Q: What does LAK give for Ba6Al4(B6O13)(B6O14)(BO3)2 (P-1)?
A: The ΔE_f is -2.94 eV per atom.

Measurements on MnWO4 (P2/c) find a formation enthalpy of -1305 kJ/mol (monoclinic, 298 K).
Task: estimate the r²SCAN, corrected for spin-orbit coupling result for manganese tungstate (MnWO4) (No. 13).
Answer: ΔE_f -2.29 eV per atom

In experiments on YOs2 (P63/mmc), the formation enthalpy is -74.4 kJ/mol (powder, direct synthesis calorimetry at 1473 K).
Q: What does PBE0 give for C14 YOs2 (P63/mmc)?
A: The ΔE_f is -0.27 eV per atom.

Experimentally, DyAs (Fm-3m) has a formation enthalpy of -78.1 kcal/mol (NaCl structure).
Task: estimate the r²SCANh result for rock salt dysprosium arsenide.
Answer: ΔE_f -1.86 eV per atom

Experimentally, GaS (P63/mmc) has a formation enthalpy of -209.2 kJ/mol (hexagonal, 298 K).
Task: estimate the PBEsol result for β-gallium(II) sulfide (No. 194).
Answer: ΔE_f -0.66 eV per atom

In experiments on Nb5Si3 (I4/mcm), the formation enthalpy is -116 kcal/mol (298 K).
Task: estimate the optB86b-vdW result for pentaniobium trisilicide (Nb5Si3) (No. 140).
Answer: ΔE_f -0.67 eV per atom

Q: What does r²SCANh give for Bi7O5F11 (C2)?
A: The ΔE_f is -2.18 eV per atom.

In experiments on FeAl (Pm-3m), the formation enthalpy is -50 kJ/mol (B2).
Task: estimate the PBEsol result for iron monoaluminide (FeAl) (No. 221).
Answer: ΔE_f -0.33 eV per atom